Computed values

tetragonal NbV4W5 (110) surface (P4/mmm, tetragonal), slab thickness = 6.5 Å by r2SCAN+SOC (remark: doubtful) => density of states within about 0.2 eV of the Fermi level 0.986 states/eV per atom
chalcopyrite copper indium telluride, substitutional manganese impurity at the indium site, 10% Mn substitution by r²SCAN (remark: doubtful: the moment doesn't fit the electron count, so bands are partly filled on this k-mesh) => computed widest gap near the Fermi level 0.467 eV, computed gap between filled and empty levels 0.000 eV [expt.: undoped CuInTe2 (I-42d): band gap 1.06 eV]
TiCoSi (P31m), Re substituting for Si (next to 6 Co and 3 Ti), 1 in 9 by HSEsol+SOC => density of states within about 0.4 eV of the Fermi level 0.432 states/eV per atom
rhombohedral NaBiHf2O6 (R3, rhombohedral), neutral vacant oxygen site (2-fold site), 40-atom host supercell, chemical potentials taken from the elemental phases by r²SCAN => defect formation energy 5.42 eV